Computed values

Crystal  Symmetry  Case  Method  Remark  Volume per atom [A^3/atom]  experiment
3R-CuInO₂  -  -  PBE  -  14.3  volume 13.60 Å³/atom (diffraction)
ordered Mg₀.₅Cd₁.₅CuO₃  P3m1  (0001) biaxial strain, ε = +0.8%  PBEsol  -  13.5  -
pyrite-type PdS2  Pa-3  -  LDA  -  16.3  PdS2 (Pbca): volume 18.99 Å³/atom (diffraction)
CoPd  C2/m  (100) biaxial strain, ε = +1%  MEAM (force field)  -  13.1  -
Ca₂Ni₆P₅  I4/mmm  external pressure of 6 GPa  r2SCAN  -  13.0  -
AlScO₃  Pm3̄m  -  PET-OMat-S (machine-learned potential)  -  9.7  AlScO3 (Pnma): volume 9.30 Å³/atom (293 K, diffraction)
chalcopyrite BeSiN2  I-42d  -1.2% uniaxial strain along [001]  PET-OMat-S+D3(BJ) (machine-learned potential)  -  8.3  unstrained BeSiN2 (Pna21): volume 8.36 Å³/atom (diffraction)
Hf4SO7  P1  +2% uniaxial strain along [010]  SevenNet-l3i5 (machine-learned potential)  -  12.3  -
GaAlO3  R-3c  -  LDA  -  9.1  -
NiFe  R3̄m  +2% [112̄0] uniaxial strain  MEAM (force field)  -  11.5  unstrained NiFe (P4/mmm): volume 11.49 Å³/atom (diffraction)
ordered Hf₀.₅Zr₀.₅Si₀.₅Ge₀.₅  Pm  -  TPSS  -  17.7  -
β-NaFeO2-type ZnGeN₂  -  -  CHGNet 0.3.0+D3(BJ) (machine-learned potential)  -  11.4  volume 11.40 Å³/atom (diffraction)
Mg3H4O5  P-3m1  +1.6% uniaxial strain along [1-100]  MACE-MPA-0+D3(BJ) (machine-learned potential)  -  8.4  -
ordered PbZr₀.₅Ti₀.₅O₃  P4mm  -  SevenNet-l3i5+D3(BJ) (machine-learned potential)  -  13.9  -
Pt₂HfSi  P2₁/m  -  PET-OMat-S (machine-learned potential)  doubtful: it relaxed to a cell whose proportions differ from the given one's by over 8%  17.4  -
SnSiC2  P3m1  P3m1 order with 38% unlike pairs  PET-OMat-S (machine-learned potential)  -  13.4  -
CoNi₄Cu₅  P6̄m2  (0001) biaxial strain, ε = -1.5%  EAM (force field)  -  11.2  -
ordered Hg₀.₂₅Cd₀.₇₅S₀.₇₅Se₀.₂₅  P3m1  -  r2SCAN  -  26.4  -
ordered GeS₀.₂₅Se₀.₂₅Te₀.₅  Pm  (001) biaxial strain, ε = -2.4%  r²SCAN+rVV10  -  24.5  -
LiPbN  P4₂/mmc  -  r2SCAN  -  16.9  -
WSe₃  P4̄2₁m  -  revPBE  -  44.2  -
ordered Sn₀.₂₅Si₀.₂₅Ge₀.₅  I4̄2d  -  PET-MAD-S 1.6 (machine-learned potential)  -  24.7  -
WSSe  P3̄m1  -2.4% [11̄00] uniaxial strain  PET-MAD-S 1.6+D3(BJ) (machine-learned potential)  -  19.0  -
Hg3P2  Pn-3m  -  LDA  -  23.6  -
Ti₄CdSnC₂  P6̄m2  (0001) biaxial strain, ε = +2.4%  LDA  -  14.6  -
Pb  Fm-3m  -  LDA  -  28.5  volume 30.32 Å³/atom (diffraction)
BaK₂S₂  P3̄m1  -  PBE+D3(BJ)  -  32.5  -
GaBPAs  P3m1  -0.8% biaxial strain in the (0001) plane  r2SCAN  -  16.7  -
La₂FeAlO₆  R3̄  (0001) biaxial strain, ε = -0.5%  PBEsol  -  10.7  -
ordered Cs₀.₅Rb₀.₅AgF₃  P4/mmm  ordered, space group P4/mmm, 67% unlike pairs  MACE-MPA-0 (machine-learned potential)  -  18.0  -
TiTa  Cmmm  (010) biaxial strain, ε = +0.5%  PBE  -  17.7  -
ZnSn₃O₄  P4mm  -  rev-vdW-DF2  -  17.7  -